Relaxed structures from a DFT study of Na on In's site in In2O3 (Ia-3)

They can include metastable forms and reference structures, such as a clean host or a free molecule. Learned potentials proposed many of the starting structures, and made any amorphous part.

A periodic cell (In31NaO48, charge -1, net moment 1 μB), relaxed in HSE06:
80
Lattice="0 0 -10.1568 0 10.1568 0 10.1568 0 0" pbc="T T T"
In 2.552 2.862 -10.152
In 5.062 5.079 -10.154
In 10.141 5.059 -10.153
In 0.023 0.001 -10.137
In 7.621 2.197 -10.147
O 3.749 1.377 -9.276
O 6.498 3.755 -9.184
O 1.407 6.368 -9.203
O 8.718 8.82 -9.193
O 4.223 8.525 -8.925
O 6.433 0.962 -8.754
O 9.186 1.425 -8.815
O 0.962 3.638 -8.817
O 5.997 6.562 -8.812
O 1.349 9.099 -8.829
O 3.73 4.117 -8.739
O 8.786 6.059 -8.743
In 5.051 2.507 -7.95
In 0.024 7.637 -7.976
In 7.96 0.001 -7.624
Na 2.841 0.052 -7.575
In 2.185 5.064 -7.618
In 7.275 5.076 -7.614
In 0.004 2.528 -7.257
In 5.095 7.587 -7.144
O 8.824 4.112 -6.501
O 3.733 5.998 -6.487
O 6.444 9.183 -6.499
O 1.253 1.044 -6.434
O 6.068 3.68 -6.437
O 0.973 6.513 -6.429
O 9.19 8.732 -6.431
O 4.184 1.533 -6.323
O 8.667 1.339 -6.054
O 1.431 3.776 -6.039
O 6.529 6.398 -6.023
O 3.75 8.736 -5.99
In 0.002 0.022 -5.097
In 5.054 0.019 -5.107
In 2.536 2.171 -5.119
In 7.604 2.885 -5.084
In 5.064 5.045 -5.075
In 0.005 5.082 -5.084
In 2.548 7.285 -5.084
In 7.627 7.979 -5.08
O 6.496 1.348 -4.102
O 3.637 3.725 -4.1
O 8.731 6.424 -4.111
O 1.415 8.816 -4.123
O 0.962 1.429 -3.707
O 9.177 3.665 -3.733
O 6.416 4.11 -3.653
O 1.342 6.054 -3.659
O 4.114 6.48 -3.727
O 6.059 8.741 -3.731
O 8.815 9.2 -3.67
O 3.73 0.96 -3.627
In 5.06 2.535 -2.899
In 10.146 7.62 -2.913
In 2.178 0.007 -2.551
In 7.279 0.015 -2.554
In 2.875 5.065 -2.548
In 7.954 5.082 -2.54
In 10.154 2.535 -2.191
In 5.069 7.626 -2.207
O 8.817 0.966 -1.413
O 6.082 1.457 -1.372
O 4.111 3.671 -1.353
O 1.338 4.102 -1.42
O 6.416 6.059 -1.41
O 0.933 8.744 -1.4
O 3.712 9.176 -1.414
O 9.18 6.501 -1.349
O 1.418 1.34 -0.965
O 8.724 3.736 -0.974
O 3.643 6.423 -0.981
O 6.477 8.832 -0.972
In 5.071 0.071 -0.063
In 2.448 7.927 -0.071
In 7.61 7.293 -0.005

A periodic cell (In31NaO48, charge +4), relaxed in HSE06 with forces of up to 0.17 eV/Å left:
80
Lattice="0 0 -10.1568 0 10.1568 0 10.1568 0 0" pbc="T T T"
O 3.774 1.441 -9.298
O 6.473 3.729 -9.169
O 1.375 6.624 -9.103
O 8.919 8.821 -9.131
O 9.156 1.457 -8.889
O 0.965 3.766 -8.863
O 4.087 8.644 -8.925
O 8.752 6.011 -8.751
O 6.026 6.503 -8.815
O 6.431 0.967 -8.719
O 3.716 4.114 -8.733
O 0.994 9.75 -8.062
In 5.049 2.533 -7.933
In 9.997 7.426 -7.811
Na 3.27 0.001 -7.623
In 2.202 5.078 -7.619
In 7.2 5.081 -7.615
In 7.974 10.155 -7.62
In 9.999 2.732 -7.425
In 5.044 7.627 -7.299
O 1.001 0.423 -7.158
O 8.754 4.144 -6.484
O 3.718 6.043 -6.509
O 6.434 9.186 -6.522
O 6.032 3.654 -6.419
O 0.967 6.39 -6.374
O 4.087 1.512 -6.318
O 9.158 8.699 -6.343
O 8.924 1.332 -6.107
O 1.375 3.533 -6.131
O 6.472 6.426 -6.065
O 3.763 8.723 -5.946
In 5.087 0.011 -5.078
In 7.628 2.881 -5.077
In 5.091 5.092 -5.062
In 2.633 2.28 -4.995
In 0.014 5.026 -5.034
In 2.562 7.258 -5.038
In 7.58 7.91 -5.035
In 10.035 10.097 -4.904
O 6.557 1.323 -4.155
O 3.684 3.792 -4.084
O 8.746 6.395 -4.088
O 1.412 8.804 -4.075
O 1.024 1.39 -3.845
O 9.203 3.625 -3.757
O 6.445 4.095 -3.669
O 4.133 6.497 -3.729
O 6.067 8.746 -3.727
O 3.785 1.003 -3.616
O 1.361 6.037 -3.644
O 8.8 9.116 -3.548
In 5.12 2.559 -2.87
In 0.027 7.579 -2.845
In 2.261 0.001 -2.541
In 2.919 5.079 -2.54
In 7.955 5.078 -2.541
In 7.243 10.152 -2.54
In 0.024 2.575 -2.234
In 5.119 7.6 -2.212
O 8.797 1.041 -1.528
O 3.783 9.156 -1.467
O 6.07 1.405 -1.357
O 4.132 3.659 -1.351
O 1.361 4.113 -1.435
O 6.446 6.062 -1.41
O 9.206 6.527 -1.322
O 1.019 8.765 -1.233
O 1.409 1.349 -1
O 8.743 3.765 -0.987
O 3.685 6.367 -0.998
O 6.552 8.83 -0.922
In 10.032 0.056 -0.173
In 2.631 7.877 -0.088
In 7.583 2.243 -0.043
In 2.561 2.896 -0.044
In 0.014 5.13 -0.042
In 5.09 5.063 -0.022
In 7.628 7.274 -0.001
In 5.086 10.145 -0.006

A periodic cell (In31NaO48, charge +4, net moment 4 μB), relaxed in HSE06 with forces of up to 0.18 eV/Å left:
80
Lattice="0 0 -10.1568 0 10.1568 0 10.1568 0 0" pbc="T T T"
O 3.655 1.454 -9.293
O 6.482 3.713 -9.158
O 1.391 6.623 -9.09
O 8.894 8.799 -9.138
O 9.184 1.421 -8.873
O 0.96 3.779 -8.864
O 6.053 6.478 -8.854
O 4.104 8.666 -8.94
O 8.764 5.988 -8.753
O 6.393 0.959 -8.711
O 3.73 3.997 -8.704
O 1.2 9.752 -8.051
In 5.121 2.533 -7.866
In 9.973 7.405 -7.818
Na 3.427 0.003 -7.618
In 2.209 5.077 -7.618
In 7.207 5.077 -7.619
In 7.971 10.155 -7.618
In 9.974 2.75 -7.42
In 5.118 7.62 -7.372
O 1.206 0.407 -7.17
O 8.765 4.167 -6.485
O 3.729 6.157 -6.534
O 6.389 9.193 -6.527
O 6.054 3.677 -6.384
O 0.959 6.377 -6.373
O 9.181 8.733 -6.365
O 4.106 1.493 -6.293
O 8.895 1.356 -6.099
O 1.39 3.532 -6.147
O 6.481 6.442 -6.08
O 3.651 8.716 -5.93
In 7.628 2.895 -5.068
In 5.14 0.058 -5.044
In 2.642 2.289 -4.989
In 10.15 5.024 -5.029
In 5.118 5.131 -5.048
In 2.479 7.212 -5
In 7.576 7.917 -5.042
In 9.991 10.133 -4.876
O 6.569 1.35 -4.117
O 3.69 3.814 -4.098
O 8.735 6.401 -4.097
O 1.386 8.823 -4.078
O 1.016 1.409 -3.852
O 9.191 3.629 -3.754
O 6.432 4.109 -3.651
O 4.103 6.512 -3.738
O 6.043 8.749 -3.747
O 3.78 1.005 -3.611
O 1.327 6.024 -3.623
O 8.773 9.118 -3.554
In 5.122 2.568 -2.86
In 0.003 7.586 -2.846
In 2.249 0 -2.54
In 7.226 -0.001 -2.54
In 2.91 5.079 -2.54
In 7.956 5.078 -2.541
In 0.002 2.569 -2.236
In 5.12 7.589 -2.22
O 8.773 1.036 -1.526
O 1.327 4.132 -1.457
O 3.779 9.154 -1.465
O 6.433 6.048 -1.431
O 6.043 1.407 -1.331
O 4.102 3.645 -1.343
O 9.192 6.527 -1.327
O 1.017 8.747 -1.229
O 1.386 1.333 -1.004
O 8.735 3.755 -0.984
O 3.691 6.343 -0.981
O 6.567 8.807 -0.96
In 9.992 0.022 -0.203
In 2.478 2.941 -0.082
In 10.15 5.132 -0.052
In 2.642 7.868 -0.09
In 7.579 2.238 -0.038
In 5.121 5.023 -0.036
In 7.628 7.261 -0.014
In 5.138 10.102 -0.034

A periodic cell (In31NaO48, charge +4), relaxed in DD-RSH-CAM with forces of up to 0.29 eV/Å left:
80
Lattice="0 0 -10.1568 0 10.1568 0 10.1568 0 0" pbc="T T T"
O 3.785 1.455 -9.285
O 6.461 3.728 -9.163
O 1.365 6.634 -9.109
O 8.92 8.805 -9.14
O 9.188 1.434 -8.876
O 0.951 3.781 -8.851
O 4.102 8.643 -8.941
O 8.736 5.997 -8.761
O 6.03 6.496 -8.823
O 6.442 0.966 -8.725
O 3.708 4.101 -8.72
O 1.128 9.755 -8.037
In 5.076 2.54 -7.925
In 9.965 7.396 -7.823
Na 3.412 0 -7.623
In 7.987 0 -7.619
In 2.182 5.079 -7.62
In 7.189 5.08 -7.616
In 9.965 2.76 -7.414
In 5.074 7.618 -7.31
O 1.134 0.402 -7.183
O 8.738 4.16 -6.475
O 3.708 6.063 -6.519
O 6.442 9.187 -6.514
O 6.031 3.662 -6.411
O 0.952 6.375 -6.386
O 9.185 8.72 -6.359
O 4.1 1.51 -6.302
O 8.921 1.349 -6.098
O 1.365 3.522 -6.129
O 6.461 6.428 -6.071
O 3.779 8.707 -5.955
In 5.109 0.017 -5.056
In 7.629 2.884 -5.062
In 2.632 2.291 -4.975
In 10.155 5.033 -5.028
In 5.097 5.102 -5.046
In 2.538 7.25 -5.031
In 7.581 7.915 -5.042
In 9.997 10.116 -4.872
O 6.542 1.337 -4.133
O 3.692 3.794 -4.077
O 8.739 6.402 -4.09
O 1.394 8.807 -4.082
O 1.018 1.388 -3.835
O 9.196 3.639 -3.748
O 6.441 4.096 -3.667
O 1.354 6.039 -3.651
O 4.116 6.496 -3.736
O 6.061 8.749 -3.731
O 3.773 1.009 -3.619
O 8.778 9.114 -3.552
In 5.117 2.563 -2.86
In 0.014 7.573 -2.853
In 2.251 0 -2.542
In 2.909 5.079 -2.541
In 7.95 5.079 -2.54
In 7.228 10.155 -2.541
In 0.012 2.582 -2.227
In 5.115 7.594 -2.221
O 8.775 1.044 -1.524
O 3.772 9.149 -1.463
O 6.064 1.404 -1.351
O 1.355 4.115 -1.428
O 6.441 6.061 -1.41
O 4.116 3.661 -1.344
O 9.198 6.515 -1.331
O 1.016 8.767 -1.246
O 1.392 1.347 -0.999
O 8.737 3.755 -0.987
O 3.692 6.363 -1.005
O 6.539 8.819 -0.947
In 9.997 0.039 -0.206
In 10.154 5.122 -0.05
In 2.632 7.865 -0.107
In 7.583 2.238 -0.033
In 2.539 2.903 -0.049
In 5.094 5.057 -0.032
In 7.628 7.272 -0.017
In 5.105 10.141 -0.024

A periodic cell (In31NaO48, charge +4, net moment 4 μB), relaxed in DD-RSH-CAM with forces of up to 0.12 eV/Å left:
80
Lattice="0 0 -10.1568 0 10.1568 0 10.1568 0 0" pbc="T T T"
O 3.623 1.295 -9.489
O 6.476 3.707 -9.148
O 1.372 6.622 -9.096
O 8.887 8.802 -9.14
O 9.13 1.415 -8.856
O 0.952 3.77 -8.855
O 6.09 6.439 -8.868
O 4.101 8.58 -8.931
O 8.772 5.99 -8.762
O 6.301 0.969 -8.702
O 3.717 4.012 -8.723
O 1.34 9.755 -8.044
In 5.122 2.621 -7.831
In 9.961 7.407 -7.822
Na 3.662 0 -7.617
In 7.922 0 -7.618
In 2.214 5.078 -7.618
In 7.237 5.078 -7.618
In 9.961 2.749 -7.414
In 5.122 7.535 -7.406
O 1.344 0.402 -7.19
O 8.772 4.167 -6.475
O 3.717 6.145 -6.514
O 6.299 9.186 -6.534
O 6.09 3.717 -6.369
O 0.952 6.386 -6.381
O 9.13 8.742 -6.381
O 4.102 1.577 -6.304
O 8.888 1.355 -6.097
O 1.373 3.534 -6.141
O 6.477 6.448 -6.088
O 3.619 8.864 -5.746
In 7.638 2.91 -5.05
In 5.14 0.118 -5.018
In 2.634 2.314 -4.972
In 10.144 5.038 -5.03
In 5.115 5.128 -5.046
In 2.484 7.187 -5.003
In 7.554 7.921 -5.041
In 9.978 10.127 -4.879
O 6.574 1.368 -4.105
O 3.694 3.822 -4.08
O 8.731 6.408 -4.096
O 1.37 8.813 -4.097
O 1.013 1.395 -3.84
O 9.198 3.644 -3.743
O 4.104 6.508 -3.744
O 6.051 8.767 -3.743
O 3.768 1.039 -3.598
O 6.435 4.108 -3.646
O 1.329 6.024 -3.631
O 8.766 9.117 -3.564
In 10.154 7.585 -2.858
In 5.125 2.578 -2.841
In 2.243 0 -2.539
In 7.232 0 -2.54
In 2.907 5.078 -2.54
In 7.957 5.078 -2.54
In 10.154 2.571 -2.222
In 5.125 7.578 -2.239
O 8.766 1.038 -1.516
O 3.768 9.117 -1.48
O 1.329 4.133 -1.45
O 6.436 6.048 -1.434
O 6.052 1.39 -1.336
O 4.104 3.648 -1.335
O 9.198 6.513 -1.337
O 1.012 8.762 -1.24
O 1.371 1.344 -0.983
O 8.731 3.748 -0.984
O 3.694 6.334 -1
O 6.573 8.788 -0.974
In 9.978 0.029 -0.201
In 2.483 2.97 -0.077
In 10.144 5.118 -0.05
In 2.633 7.842 -0.108
In 5.141 10.039 -0.061
In 7.554 2.235 -0.039
In 5.115 5.028 -0.034
In 7.638 7.245 -0.03

A periodic cell (In31NaO48, charge +2, net moment 2 μB), relaxed in DD-RSH-CAM with forces of up to 0.22 eV/Å left:
80
Lattice="0 0 -10.1568 0 10.1568 0 10.1568 0 0" pbc="T T T"
O 3.798 1.463 -9.33
O 6.484 3.719 -9.189
O 8.849 8.802 -9.153
O 1.383 6.614 -9.11
O 9.159 1.447 -8.867
O 6.095 6.477 -8.851
O 4.082 8.625 -8.896
O 0.973 3.748 -8.834
O 6.442 0.947 -8.728
O 3.724 4.173 -8.743
O 8.792 6.009 -8.747
O 1.025 9.686 -8.055
In 5.048 2.535 -7.968
In 10.016 7.482 -7.844
Na 3.24 0.074 -7.711
In 7.235 5.05 -7.64
In 2.213 5.099 -7.63
In 7.946 10.146 -7.621
In 10.049 2.651 -7.388
In 5.095 7.589 -7.379
O 1.031 0.394 -7.109
O 8.786 4.12 -6.496
O 3.715 6.141 -6.488
O 6.339 9.174 -6.513
O 6.047 3.661 -6.437
O 0.95 6.388 -6.381
O 9.088 8.687 -6.366
O 4.087 1.505 -6.313
O 8.841 1.333 -6.087
O 1.391 3.549 -6.111
O 6.474 6.426 -6.09
O 3.671 8.8 -5.799
In 5.15 0.125 -5.059
In 7.629 2.893 -5.094
In 5.104 5.104 -5.086
In 2.65 2.277 -4.995
In 10.145 5.017 -5.045
In 2.486 7.171 -4.996
In 7.55 7.912 -5.039
In 10.044 10.086 -4.977
O 6.573 1.369 -4.106
O 3.699 3.805 -4.091
O 8.738 6.397 -4.09
O 1.386 8.774 -4.07
O 1.024 1.368 -3.873
O 9.204 3.624 -3.745
O 6.451 4.114 -3.681
O 4.116 6.505 -3.737
O 6.051 8.777 -3.744
O 3.786 1.032 -3.592
O 1.33 6.001 -3.623
O 8.793 9.129 -3.589
In 5.141 2.58 -2.849
In 10.153 7.593 -2.84
In 2.242 0 -2.543
In 2.92 5.07 -2.525
In 7.966 5.07 -2.536
In 7.261 10.154 -2.52
In 0.021 2.554 -2.218
In 5.12 7.614 -2.221
O 8.816 1.003 -1.481
O 3.762 9.151 -1.464
O 6.088 1.411 -1.355
O 4.14 3.682 -1.36
O 1.372 4.106 -1.411
O 6.45 6.064 -1.435
O 9.207 6.505 -1.327
O 1.015 8.76 -1.219
O 1.402 1.35 -1.026
O 8.753 3.743 -0.993
O 3.7 6.38 -1.007
O 6.523 8.817 -0.959
In 10.074 0.058 -0.094
In 2.642 7.88 -0.077
In 5.074 0.002 -0.007
In 7.591 2.218 -0.024
In 2.578 2.898 -0.028
In 0.009 5.098 -0.026
In 5.113 5.063 -0.021
In 7.636 7.277 -0.02

A periodic cell (In31NaO48, charge +1, net moment 1 μB), relaxed in DD-RSH-CAM:
80
Lattice="0 0 -10.1568 0 10.1568 0 10.1568 0 0" pbc="T T T"
In 5.099 5.074 -10.155
In 7.613 7.28 -10.144
In 5.067 10.145 -10.149
O 3.781 1.445 -9.326
O 6.476 3.73 -9.184
O 8.853 8.811 -9.152
O 1.377 6.611 -9.127
O 9.145 1.463 -8.875
O 4.09 8.622 -8.922
O 0.961 3.753 -8.84
O 3.708 4.149 -8.76
O 6.058 6.498 -8.8
O 6.439 0.957 -8.735
O 8.78 6.019 -8.746
O 1.021 9.72 -8.093
In 5.036 2.526 -7.963
In 10.027 7.484 -7.846
Na 3.248 0.001 -7.619
In 7.955 0 -7.618
In 2.205 5.078 -7.618
In 7.213 5.078 -7.618
In 10.027 2.674 -7.391
In 5.036 7.631 -7.274
O 1.022 0.43 -7.145
O 8.781 4.137 -6.49
O 3.708 6.008 -6.477
O 6.439 9.199 -6.502
O 6.058 3.658 -6.436
O 0.961 6.403 -6.396
O 9.144 8.693 -6.362
O 4.091 1.535 -6.315
O 8.855 1.346 -6.085
O 1.377 3.545 -6.109
O 6.475 6.426 -6.052
O 3.78 8.712 -5.911
In 5.067 0.011 -5.087
In 7.613 2.876 -5.092
In 0.008 5.046 -5.051
In 5.099 5.082 -5.081
In 7.57 7.932 -5.052
In 2.65 2.27 -5.005
In 2.585 7.262 -5.041
In 10.06 10.086 -4.976
O 6.526 1.339 -4.131
O 3.695 3.781 -4.079
O 8.748 6.407 -4.085
O 1.393 8.795 -4.045
O 1.013 1.388 -3.877
O 9.206 3.64 -3.751
O 6.455 4.097 -3.67
O 1.365 6.039 -3.657
O 4.144 6.476 -3.714
O 6.074 8.749 -3.72
O 3.762 1.008 -3.6
O 8.801 9.142 -3.589
In 5.124 2.55 -2.869
In 0.017 7.593 -2.853
In 2.232 0 -2.54
In 7.243 -0.001 -2.54
In 2.921 5.078 -2.54
In 7.965 5.078 -2.54
In 0.016 2.563 -2.226
In 5.124 7.606 -2.211
O 8.802 1.014 -1.491
O 3.761 9.149 -1.479
O 6.075 1.407 -1.36
O 4.144 3.68 -1.366
O 1.365 4.116 -1.423
O 6.455 6.059 -1.409
O 9.206 6.516 -1.329
O 1.012 8.768 -1.202
O 1.393 1.361 -1.034
O 8.748 3.749 -0.995
O 3.695 6.376 -1.001
O 6.526 8.816 -0.949
In 10.06 0.07 -0.103
In 2.649 7.886 -0.075
In 7.57 2.224 -0.027
In 2.585 2.895 -0.039
In 0.007 5.111 -0.029

A periodic cell (In31NaO48), relaxed in DD-RSH-CAM with forces of up to 0.58 eV/Å left:
80
Lattice="0 0 -10.1568 0 10.1568 0 10.1568 0 0" pbc="T T T"
In 5.103 5.076 -10.151
In 10.114 0.071 -10.145
In 7.613 7.282 -10.142
In 5.064 10.149 -10.145
O 3.789 1.458 -9.335
O 6.483 3.735 -9.185
O 8.766 8.813 -9.176
O 1.394 6.598 -9.141
O 9.105 1.482 -8.863
O 4.109 8.622 -8.924
O 0.961 3.729 -8.828
O 3.712 4.157 -8.756
O 6.066 6.49 -8.796
O 6.425 0.958 -8.734
O 8.809 6.048 -8.737
O 0.981 9.667 -8.171
In 5.038 2.52 -7.962
In 10.09 7.6 -7.886
Na 3.088 0 -7.619
In 7.944 0 -7.618
In 2.191 5.078 -7.618
In 7.254 5.078 -7.619
In 10.089 2.556 -7.351
In 5.037 7.637 -7.275
O 0.981 0.489 -7.066
O 8.81 4.109 -6.498
O 3.712 5.999 -6.481
O 6.425 9.198 -6.503
O 6.066 3.666 -6.44
O 0.961 6.428 -6.407
O 9.105 8.675 -6.374
O 4.11 1.535 -6.313
O 8.766 1.343 -6.06
O 1.394 3.557 -6.096
O 6.483 6.421 -6.052
O 3.788 8.699 -5.901
In 5.064 0.007 -5.092
In 7.614 2.873 -5.094
In 0.004 5.047 -5.07
In 5.102 5.08 -5.085
In 2.578 7.257 -5.051
In 7.576 7.936 -5.055
In 10.114 10.085 -5.092
In 2.651 2.25 -5.017
O 6.513 1.343 -4.111
O 3.699 3.769 -4.079
O 8.749 6.406 -4.088
O 1.399 8.791 -4.05
O 1.01 1.388 -3.886
O 9.209 3.643 -3.743
O 6.457 4.1 -3.67
O 1.364 6.035 -3.663
O 4.144 6.474 -3.715
O 6.087 8.75 -3.721
O 3.757 1.001 -3.597
O 8.828 9.162 -3.631
In 5.127 2.545 -2.865
In 0.012 7.611 -2.857
In 2.212 0 -2.54
In 7.28 0 -2.54
In 2.918 5.078 -2.54
In 7.976 5.078 -2.539
In 0.011 2.544 -2.223
In 5.126 7.612 -2.214
O 3.757 9.156 -1.482
O 8.828 0.994 -1.449
O 6.087 1.406 -1.358
O 4.144 3.682 -1.364
O 1.363 4.12 -1.417
O 6.457 6.056 -1.41
O 9.21 6.514 -1.336
O 1.011 8.768 -1.193
O 1.4 1.366 -1.03
O 8.749 3.75 -0.991
O 3.7 6.387 -1.001
O 6.513 8.813 -0.968
In 2.65 7.906 -0.063
In 7.576 2.221 -0.025
In 2.578 2.899 -0.028
In 0.003 5.109 -0.009

A periodic cell (In31NaO48, charge -2), relaxed in DD-RSH-CAM:
80
Lattice="0 0 -10.1568 0 10.1568 0 10.1568 0 0" pbc="T T T"
In 7.605 2.176 -10.153
In 0.007 5.068 -10.155
In 7.598 7.265 -10.154
In 5.069 5.085 -10.147
In 2.545 7.98 -10.119
In 0 10.134 -10.146
In 5.052 10.14 -10.131
O 3.783 1.444 -9.311
O 6.493 3.723 -9.192
O 1.422 6.378 -9.196
O 8.673 8.805 -9.187
O 4.189 8.619 -8.913
O 9.182 1.417 -8.811
O 0.967 3.645 -8.811
O 6.072 6.465 -8.797
O 1.256 9.1 -8.83
O 6.446 0.962 -8.744
O 3.725 4.139 -8.746
O 8.818 6.044 -8.748
In 5.051 2.511 -7.963
In 0.009 7.632 -7.983
In 7.959 -0.001 -7.62
In 2.187 5.078 -7.621
In 7.27 5.077 -7.62
Na 2.861 10.154 -7.62
In 0.009 2.523 -7.257
In 5.05 7.644 -7.277
O 8.818 4.111 -6.491
O 3.725 6.016 -6.493
O 6.445 9.193 -6.496
O 1.256 1.056 -6.411
O 6.072 3.691 -6.442
O 0.968 6.51 -6.428
O 9.182 8.738 -6.429
O 4.19 1.538 -6.326
O 8.674 1.35 -6.053
O 1.422 3.777 -6.045
O 6.493 6.432 -6.048
O 3.782 8.712 -5.929
In 0 0.022 -5.095
In 5.052 0.015 -5.109
In 2.544 2.174 -5.121
In 7.598 2.889 -5.085
In 0.007 5.087 -5.084
In 5.069 5.07 -5.092
In 2.558 7.281 -5.081
In 7.604 7.979 -5.088
O 6.491 1.353 -4.094
O 3.655 3.73 -4.103
O 8.739 6.432 -4.111
O 1.4 8.81 -4.122
O 0.961 1.418 -3.693
O 9.182 3.669 -3.728
O 6.426 4.11 -3.665
O 1.352 6.054 -3.665
O 4.118 6.47 -3.718
O 6.06 8.745 -3.725
O 8.805 9.194 -3.674
O 3.718 0.977 -3.639
In 5.064 2.527 -2.889
In 10.155 7.625 -2.903
In 2.18 -0.001 -2.542
In 7.259 -0.001 -2.541
In 2.893 5.078 -2.541
In 7.965 5.078 -2.541
In 10.154 2.53 -2.181
In 5.063 7.629 -2.193
O 8.805 0.96 -1.41
O 6.06 1.41 -1.358
O 4.118 3.686 -1.365
O 1.351 4.1 -1.418
O 6.426 6.045 -1.418
O 9.182 6.487 -1.355
O 0.961 8.738 -1.39
O 3.717 9.18 -1.444
O 1.401 1.345 -0.962
O 8.739 3.724 -0.971
O 3.656 6.426 -0.981
O 6.491 8.802 -0.989
In 2.558 2.876 -0.002

A periodic cell (In31NaO48, charge -1, net moment 1 μB), relaxed in DD-RSH-CAM:
80
Lattice="0 0 -10.1568 0 10.1568 0 10.1568 0 0" pbc="T T T"
In 2.552 2.871 -10.154
In 10.143 5.056 -10.152
In 7.601 7.285 -10.152
In 7.626 2.195 -10.145
In 5.063 5.082 -10.144
In 0.01 10.153 -10.143
O 3.769 1.397 -9.296
O 6.49 3.742 -9.184
O 1.398 6.367 -9.208
O 8.712 8.812 -9.191
O 4.224 8.528 -8.921
O 1.327 9.084 -8.858
O 6.439 0.962 -8.766
O 9.185 1.416 -8.809
O 0.965 3.643 -8.809
O 6.014 6.53 -8.792
O 3.723 4.117 -8.743
O 8.787 6.053 -8.749
In 5.052 2.506 -7.952
In 0.019 7.635 -7.982
In 7.957 -0.001 -7.625
Na 2.809 0.063 -7.575
In 2.186 5.069 -7.619
In 7.276 5.067 -7.617
In 10.156 2.533 -7.252
In 5.114 7.566 -7.139
O 8.82 4.111 -6.49
O 3.736 5.993 -6.472
O 6.452 9.174 -6.491
O 1.241 1.067 -6.408
O 6.07 3.684 -6.437
O 0.978 6.511 -6.436
O 9.191 8.742 -6.437
O 4.177 1.532 -6.325
O 8.665 1.344 -6.059
O 1.426 3.781 -6.044
O 6.529 6.398 -6.014
O 3.776 8.713 -5.987
In 5.055 0.018 -5.113
In 10.154 0.028 -5.094
In 2.534 2.18 -5.116
In 7.605 2.886 -5.083
In 5.068 5.04 -5.068
In 0.009 5.084 -5.085
In 2.552 7.281 -5.085
In 7.633 7.984 -5.078
O 6.487 1.351 -4.102
O 3.648 3.722 -4.093
O 8.743 6.431 -4.11
O 1.41 8.812 -4.128
O 0.962 1.424 -3.696
O 9.177 3.674 -3.728
O 6.425 4.108 -3.657
O 1.351 6.057 -3.665
O 4.117 6.474 -3.717
O 6.061 8.746 -3.724
O 8.812 9.198 -3.678
O 3.726 0.965 -3.635
In 5.063 2.538 -2.902
In 10.146 7.618 -2.919
In 2.173 0.013 -2.554
In 7.279 0.015 -2.56
In 2.881 5.067 -2.545
In 7.96 5.084 -2.538
In 10.154 2.537 -2.188
In 5.069 7.627 -2.199
O 8.809 0.969 -1.41
O 6.087 1.452 -1.382
O 4.114 3.682 -1.357
O 1.344 4.1 -1.416
O 6.421 6.06 -1.401
O 9.178 6.495 -1.351
O 0.933 8.75 -1.417
O 3.703 9.178 -1.407
O 1.407 1.345 -0.962
O 8.734 3.731 -0.973
O 3.647 6.433 -0.979
O 6.466 8.831 -0.974
In 5.074 0.087 -0.08
In 2.428 7.926 -0.086

A periodic cell (In31NaO48, charge +4, net moment 4 μB), relaxed in HSE06 with forces of up to 0.63 eV/Å left:
80
Lattice="0 0 -10.1568 0 10.1568 0 10.1568 0 0" pbc="T T T"
O 3.576 1.286 -9.431
O 6.487 3.71 -9.153
O 1.374 6.612 -9.097
O 8.884 8.801 -9.134
O 9.13 1.414 -8.866
O 0.958 3.761 -8.859
O 6.083 6.455 -8.865
O 4.089 8.583 -8.927
O 8.776 5.987 -8.757
O 6.295 0.968 -8.694
O 3.728 4.022 -8.718
O 1.28 9.747 -8.048
In 5.111 2.609 -7.844
In 9.967 7.414 -7.816
Na 3.589 0.001 -7.618
In 7.916 0 -7.618
In 2.218 5.078 -7.618
In 7.234 5.078 -7.618
In 9.967 2.742 -7.42
In 5.11 7.547 -7.393
O 1.283 0.407 -7.186
O 8.776 4.17 -6.479
O 3.728 6.134 -6.519
O 6.294 9.188 -6.543
O 6.084 3.702 -6.371
O 0.959 6.395 -6.378
O 9.13 8.743 -6.37
O 4.091 1.575 -6.308
O 8.885 1.355 -6.103
O 1.375 3.544 -6.139
O 6.487 6.446 -6.083
O 3.574 8.872 -5.805
In 7.641 2.904 -5.057
In 5.122 0.099 -5.028
In 2.629 2.308 -4.981
In 0.002 5.029 -5.029
In 5.12 5.126 -5.047
In 2.502 7.194 -5.013
In 7.562 7.916 -5.032
In 9.987 10.138 -4.886
O 6.576 1.357 -4.116
O 3.692 3.82 -4.087
O 8.738 6.403 -4.101
O 1.4 8.834 -4.114
O 1.012 1.408 -3.836
O 9.205 3.634 -3.747
O 4.116 6.513 -3.744
O 6.047 8.762 -3.747
O 3.773 1.031 -3.599
O 6.44 4.11 -3.644
O 1.335 6.031 -3.625
O 8.782 9.117 -3.555
In 5.13 2.578 -2.851
In 0.009 7.584 -2.857
In 2.25 0 -2.54
In 7.233 0 -2.54
In 2.913 5.078 -2.54
In 7.967 5.078 -2.54
In 0.009 2.572 -2.224
In 5.129 7.579 -2.228
O 8.782 1.039 -1.525
O 1.335 4.125 -1.455
O 3.773 9.126 -1.48
O 6.44 6.046 -1.435
O 6.047 1.394 -1.333
O 4.115 3.643 -1.336
O 9.205 6.522 -1.333
O 1.011 8.748 -1.244
O 1.4 1.322 -0.966
O 8.738 3.753 -0.979
O 3.692 6.337 -0.993
O 6.575 8.799 -0.963
In 9.987 0.018 -0.194
In 2.502 2.962 -0.068
In 0.002 5.127 -0.051
In 2.628 7.848 -0.099
In 5.122 10.057 -0.051
In 7.562 2.24 -0.047
In 5.12 5.03 -0.032
In 7.641 7.252 -0.023
